{"formula": "Sc3Cu4Ga4", "sg": "Immm, orthorhombic", "xc": "r2SCAN", "density of electronic states at εF [per eV per atom]": 0.65}
{"formula": "Sc6Cu5", "sg": "Immm, orthorhombic", "xc": "r2SCAN", "Sc 3d contribution to N(EF) in states per eV per Sc atom": 0.82, "Cu 3d contribution to N(EF) in states per eV per Cu atom": 0.098}
{"formula": "Ti2Sn(PO4)3", "sg": "R-3c", "xc": "r2SCAN+U", "effective mass of electrons [m_e]": 9.00}
{"formula": "Na2CeVCl8", "sg": "P2/m, monoclinic", "xc": "HSE06", "max. abs. magnetic moment per V atom (within atomic spheres) [Bohr magnetons]": 1.75, "max. abs. magnetic moment per Ce atom (within atomic spheres) [Bohr magnetons]": 0.98}
{"formula": "La6FeAu2", "sg": "P21/c, monoclinic", "xc": "r2SCAN", "net magnetic moment μ [μB/atom]": 0.00}
{"formula": "FrKBr2", "sg": "R-3m, rhombohedral", "xc": "r2SCAN+rVV10 shifted to the HSE06 gap", "refractive index extrapolated to infinite wavelength": 1.65, "high-frequency dielectric constant ε∞": 2.71, "refractive index n (λ = 589 nm)": 1.67, "long-wavelength Δn": 0.008, "birefringence at 589 nm": 0.009, "Abbe number": 37}
{"formula": "Ba5Sr3Au2", "sg": "Ibam", "xc": "r2SCAN", "total spin magnetic moment with spin-orbit coupling [μB per formula unit]": 0.06}
{"formula": "K2HgNpS4", "sg": "P2/m", "xc": "r2SCAN+rVV10", "net magnetic moment μ [μB/atom]": 0.38}
{"formula": "angelellite (Fe4O3(AsO4)2)", "expt.": "ordered moment 4.37 μB (for Fe, neutron powder diffraction)", "xc": "HSE06", "max. abs. magnetic moment per Fe atom (within atomic spheres) [Bohr magnetons]": 3.99}
{"formula": "BaCa(CO3)2", "sg": "P21/m", "expt.": "bulk modulus 57 GPa (barytocalcite, monoclinic, single crystal, 300 K, high-pressure single-crystal and powder XRD)", "xc": "r2SCAN", "band-gap shift per unit pressure [meV/GPa]": -4.2, "calculated change in band gap per unit volumetric strain [eV]": 0.26, "calculated hydrostatic deformation potential of the lowest direct gap (dE/d ln V) [eV]": 0.43, "bulk modulus of elasticity [GPa]": 60.5}
{"formula": "Cs4KLiGa2F12", "sg": "R-3m, rhombohedral", "xc": "r2SCAN", "gallium 4p occupation number per atom": 0.6, "centroid of the occupied Ga 4p PDOS (E_VBM = 0) [eV]": -2.52, "fluorine 2p occupation number per atom": 5.7, "centroid of the occupied F 2p PDOS (E_VBM = 0) [eV]": -0.95}
{"formula": "La3InSe6", "sg": "Cmc21, orthorhombic", "xc": "r2SCAN+rVV10", "band-gap shift per unit pressure [meV/GPa]": -25.2, "calculated change in band gap per unit volumetric strain [eV]": 1.30, "calculated hydrostatic deformation potential of the lowest direct gap (dE/d ln V) [eV]": 1.49, "bulk modulus of elasticity [GPa]": 51.5}
{"formula": "BaMgHgF6", "sg": "Imma, orthorhombic", "xc": "r2SCAN", "Mg–F nearest-neighbor distance [Å]": 1.96, "Hg–F nearest-neighbor distance [Å]": 2.27, "Ba–F nearest-neighbor distance [Å]": 2.68}
{"formula": "Mg3Au2Al7", "sg": "R-3m, rhombohedral", "xc": "r2SCAN", "C11 [GPa]": 104, "C12 [GPa]": 66.1, "C13 [GPa]": 53.1, "C33 [GPa]": 181, "C44 [GPa]": 30.8, "C14 [GPa]": -1.3}
{"formula": "V2CTe2", "sg": "P-3m1, trigonal", "xc": "r2SCAN+rVV10", "net magnetic moment μ [μB/atom]": 0.00}
{"formula": "Ca5Ni2Sb", "sg": "I4/mcm, tetragonal", "case": "121Sb Mössbauer resonance", "xc": "r2SCAN", "Sb Mössbauer shift δ (w.r.t. InSb) [mm/s]": 1.23, "Sb quadrupole interaction eQV_zz [mm/s]": -2.04, "Sb-site Vzz [×10²¹ V/m²]": 4.66, "electric field gradient asymmetry η at the antimony nucleus": 0.00}